{"formula": "La₄SbP₃", "sg": "Pm-3m", "xc": "PBEsol", "bulk modulus B [GPa]": 71}
{"formula": "t-ZrO₂", "case": "+1% uniaxial strain parallel to [110]", "xc": "LDA", "electron effective mass m* [mₑ]": 0.72}
{"formula": "AlB₂N₃", "sg": "I-4m2", "case": "(001) plane strained biaxially by -1.6%", "xc": "PBEsol", "VRH shear modulus G [GPa]": 223.6, "E_VRH [GPa]": 546.9, "elastic stiffness coefficient c11 [GPa]": 738.5, "elastic stiffness coefficient c12 [GPa]": 45.72, "elastic stiffness coefficient c13 [GPa]": 182.6}
{"formula": "Zn₂STe", "sg": "P-4m2", "case": "(001) plane strained biaxially by +3%", "xc": "Stillinger-Weber (force field)", "E_strain [meV atom⁻¹]": 15.44, "⟨σ∥⟩ (tension positive) [GPa]": 3.182}
{"formula": "TiRhAl₂", "sg": "P-6m2", "xc": "PBEsol", "ρ [g/cm3]": 5.646, "mean nearest-neighbour distance [Å]": 2.605, "lattice parameter along the a axis [Å]": 2.885, "length of lattice vector c [Å]": 8.355, "mean bond length between the Rh site and its 12 nearest neighbours [Å]": 2.711}
{"formula": "Al₂PSb", "sg": "P-4m2", "case": "+2.4% uniaxial strain parallel to [110]", "xc": "GW (G₀W₀@PBE)", "theoretical band-gap energy [eV]": 1.14}
{"formula": "MgGeN₂", "sg": "P3m1", "case": "(0001) plane strained biaxially by -1.5%", "xc": "PBE+D3", "E_strain [meV atom⁻¹]": 5.640, "⟨σ∥⟩ (tension positive) [GPa]": -4.956}
{"formula": "rock-salt KBr", "sg": "Fm-3m", "case": "at 1.5 GPa", "xc": "GW (G₀W₀@LDA)", "theoretical band-gap energy [eV]": 7.19, "measured": "KBr (NaCl structure, Fm-3m) at ambient pressure: band gap 7.5 eV (approximate value)"}
{"formula": "Cu2MoRu", "sg": "P4/mmm", "xc": "PET-MAD-S 1.6 (machine-learned potential)", "remark": "without LO-TO splitting", "highest phonon wavenumber at q = 0 (without LO–TO splitting) [1/cm]": 231}
{"formula": "LiCd₂P₂", "sg": "I4/mmm", "xc": "PBEsol", "atomic volume [Å³/atom]": 20.4}
{"formula": "AgAl", "sg": "P-3m1", "xc": "PET-OMAD-S (machine-learned potential)", "lowest optical-branch frequency at the BZ center (negative for an imaginary mode) [1/cm]": 49.64}
{"formula": "Cs3KCl4", "sg": "Pm-3m", "xc": "PBEsol", "theoretical band-gap energy [eV]": 4.69}
{"formula": "antifluorite Rb2Te", "sg": "Fm-3m", "xc": "PBEsol", "atomic volume [Å³/atom]": 50.0}
{"formula": "ScInN₂", "sg": "P3m1", "xc": "PBE", "electron effective mass m* [mₑ]": 0.21}
{"formula": "Al₄PAs₃", "sg": "I-42m", "xc": "GFN1-xTB (tight binding)", "lowest optical-branch frequency at the BZ center (negative for an imaginary mode) [1/cm]": 67.47}
{"formula": "RuNiSi2", "sg": "P4/mmm", "xc": "LDA", "electronic density of states near the Fermi level (within about 0.2 eV) [states/eV per atom]": 0.346, "mean Fermi velocity ⟨vF⟩ [10⁵ m/s]": 4.796}
{"formula": "anti-rutile Ti₂N", "case": "(001) plane strained biaxially by +3.6%", "xc": "GFN1-xTB (tight binding)", "E_strain [meV atom⁻¹]": 26.47, "⟨σ∥⟩ (tension positive) [GPa]": 8.812}
{"formula": "TaMo", "sg": "Pm-3m", "xc": "PBEsol", "atomic volume [Å³/atom]": 16.3}
{"formula": "InAlN2", "sg": "R3m", "case": "+1.6% biaxial strain in the (0001) plane", "xc": "PBEsol", "out-of-plane strain normal to (0001) [%]": -0.815}
{"formula": "AlB2-type NbB2", "sg": "P6/mmm", "xc": "PBE", "electronic density of states near the Fermi level (within about 0.2 eV) [states/eV per atom]": 0.350, "mean Fermi velocity ⟨vF⟩ [10⁵ m/s]": 8.053, "ħω_p (directional average) [eV]": 8.431, "in-plane Drude plasma frequency [eV]": 8.338, "bare c-axis plasma frequency ωp,c [eV]": 8.614, "(ρλ)_avg over directions [10⁻¹⁶ Ω m²]": 6.021}
{"formula": "zinc-blende InSb", "sg": "F-43m", "case": "at 2 GPa", "xc": "PBEsol", "bulk modulus B [GPa]": 52, "measured": "InSb (F-43m) at ambient pressure: bulk modulus 48.31 GPa"}
{"formula": "TiP-type ZrAs", "sg": "P6₃/mmc", "xc": "PBE", "electronic density of states near the Fermi level (within about 0.2 eV) [states/eV per atom]": 0.328}
{"formula": "rock-salt LaTe", "xc": "PET-OMAD-S (machine-learned potential)", "remark": "without LO-TO splitting", "highest phonon wavenumber at q = 0 (without LO–TO splitting) [1/cm]": 145}
{"formula": "B1 ZrN", "case": "(001) plane strained biaxially by -1%", "xc": "r2SCAN", "electronic density of states near the Fermi level (within about 0.2 eV) [states/eV per atom]": 0.319, "mean Fermi velocity ⟨vF⟩ [10⁵ m/s]": 10.51, "ħω_p (directional average) [eV]": 9.035, "in-plane Drude plasma frequency [eV]": 9.085, "bare c-axis plasma frequency ωp,c [eV]": 8.933, "(ρλ)_avg over directions [10⁻¹⁶ Ω m²]": 6.587, "measured": "ZrN (Fm-3m): plasma energy 8.07 eV (at room temperature, by spectroscopic ellipsometry, on an epitaxial film)"}